C1 Ta1 in P63/mmc / PET-OMat-S (machine-learned potential) / volume per atom: 13 Å³ per atom [measured: C1 Ta1 (Fm-3m): volume 11.04 Å³/atom (diffraction)]
La3Ti2N3O4 in I-4m2, -2% uniaxial strain along [110] / DFT (PBE) / theoretical electronic band gap: 1.1 eV
PdAu in Pm-3m / EAM (force field) (remark: without LO-TO splitting) / highest Γ-point phonon frequency: 147 cm-1
F12 Na4 Si1 V1 in R-3m / MACE-MPA-0 (machine-learned potential) (remark: without LO-TO splitting) / highest Γ-point phonon frequency: 748 cm-1
O8 Pb2 Si1 Sn1 in Cmm2 / r2SCAN+rVV10 / formation energy: -1.6 eV atom⁻¹
Nb1 Ni2 Zr1 in Pm / DFT (PBEsol) / average distance from the Nb site to its 7 nearest neighbors: 2.626 Å
Hf1 S3 Sn1 in Pnma, -3% [010] uniaxial strain / HSEsol / theoretical Eg (direct): 1.414 eV
layered perovskite Sr2MoO4 in I4/mmm, +3% equibiaxial strain in (001), other strain components zero / PET-OMAD-S (machine-learned potential) / strain energy: 25.18 meV per atom / direction-averaged in-plane stress σip (positive for tension): 8.808 GPa
WC-type CrC in P-6m2 / DFT (PBEsol) / unit cell dimension a: 2.672 Å / lattice constant c: 2.603 Å / density: 6.604 g/cm3 / average nearest-neighbor distance ⟨dNN⟩: 2.018 Å / shortest Cr nearest-neighbour distance: 2.018 Å / longest Cr bond length in the first coordination shell: 2.018 Å
ordered Ga0.5Al0.5N in P3m1 / DFT (PBE) / C33: 367.4 GPa / C44: 96.92 GPa / VRH Poisson's ratio: 0.246 / Vickers hardness (empirical model): 16.91 GPa / longitudinal sound speed in the polycrystalline material: 8.483 km/s / shear sound speed (polycrystalline): 4.923 km/s
As1 Li2 O6 Ta1 in R-3, in the unit cell of Li2TaNbO6 / PBE+U / conduction-band effective mass: 0.59 m₀
MoGeSi in Pnma, +2.4% biaxial strain in the (001) plane / PET-MAD-S 1.6 (machine-learned potential) / strain energy: 21.59 meV per atom / direction-averaged in-plane stress σip (positive for tension): 9.166 GPa
C1 Hf1 Mo1 in Pnma / r2SCAN meta-GGA / electronic density of states near the Fermi level (within about 0.4 eV): 0.494 states/eV per atom
ordered Hf0.75Zr0.25O2 in P2/m / HSE06@PBE / theoretical electronic band gap: 5.7 eV
ordered Sn0.125Si0.875 in P-43m, +1% (001) biaxial strain / GFN1-xTB (tight binding) / volume per atom: 23 Å³ per atom
cubic GaSb, +3% (001) biaxial strain / MACE-MPA-0 (machine-learned potential) (remark: without LO-TO splitting) / highest Γ-point phonon frequency: 193 cm-1 [measured: unstrained GaSb (zinc blende, F-43m): highest zone-centre phonon 225.6 cm⁻¹ (Raman scattering)]
Bi2 Rb3 in C2/c / DFT (PBEsol) / volume per atom: 45 Å³ per atom
Ni3 Pd1 Si4 in Pm / GFN1-xTB (tight binding) (remark: doubtful: it relaxed to a cell whose proportions differ from the given one's by over 8%) / polycrystalline shear modulus in the Voigt-Reuss-Hill approximation: 26.99 GPa / isotropic Young's modulus in the Voigt–Reuss–Hill (VRH) scheme: 74.33 GPa
Al1 In1 N4 Y2 in P3m1, 10% unlike-species pairs, P3m1 ordering / rSCAN (remark: doubtful: it includes the strain energy of another functional's geometry) / E_rel (reference: P3m1 ordering, 40% unlike pairs): -11.10 meV per atom
CdSnO2 in P21/m, at 4 GPa / DFT (PBE) / conduction-band effective mass: 0.39 m₀
Fe3 La4 Mn1 Si4 in P-4m2, +3% (110) biaxial strain / DFT (PBEsol) / unit cell dimension a: 4.102 Å / lattice constant c: 14.45 Å / density: 6.088 g/cm3 / average nearest-neighbor distance ⟨dNN⟩: 2.559 Å / shortest Fe nearest-neighbour distance: 2.325 Å / longest Fe bond length in the first coordination shell: 2.342 Å
B1 P2 Sc1 in P-3m1, P = 2.5 GPa / DFT (PBEsol) / volume per atom: 14 Å³ per atom
Hf1 S1 Se3 Sn1 in P3m1, -3% (0001) biaxial strain / PET-OMAD-S+D3(BJ) (machine-learned potential) / volume per atom: 22 Å³ per atom
N2 Si1 Zn1 in R3m, P = 10 GPa / PBE+D3(BJ) / directionally averaged hole effective mass (harmonic mean): 0.666 m₀
anatase HfO2 / MACE-MPA-0 (machine-learned potential) / polycrystalline shear modulus in the Voigt-Reuss-Hill approximation: 45.59 GPa / isotropic Young's modulus in the Voigt–Reuss–Hill (VRH) scheme: 125.2 GPa / relative energy E_rel (reference: Pca21 structure): -19.95 meV per atom [measured: HfO2 (P21/c): shear modulus 109.2 GPa (powder, sonic resonance at room temperature), Young's modulus 283.6 GPa (powder, sonic resonance at room temperature)]
In1 Sb1 Se1 Te2, free-standing 2D crystal, in the unit cell of BiSbSeTe2 / HSE06 hybrid DFT (remark: doubtful) / CBM depth below vacuum: 4.8 eV
Au1 Cd1 Li1 Sn1 in F-43m / PET-OMat-S (machine-learned potential) (remark: without LO-TO splitting) / highest Γ-point phonon frequency: 226 cm-1
Mg1 O6 Si2 Zn1 in R3, +1.5% (10-10) biaxial strain / DFT (PBEsol) / conduction-band effective mass: 0.37 m₀
Se3 Zr1, free-standing 2D crystal, in-plane εxx = εyy = +1.6% / r2SCAN meta-GGA / theoretical electronic band gap: 0.8 eV
Sr6Ru2ZnO12 in C2/m / DFT (PBE) / unit cell dimension a: 16.67 Å / lattice parameter b: 5.552 Å / lattice constant c: 6.978 Å / density: 5.521 g/cm3 / average nearest-neighbor distance ⟨dNN⟩: 2.122 Å / angle β between the conventional lattice vectors a and c: 113.5 deg
P2 Se3 V3 in P-62m / DFT (PBE) / magnetic moment: 0.3 μ_B/atom
LiCuInS3 in Imm2 / DFT (PBE) / formation energy: -0.4 eV atom⁻¹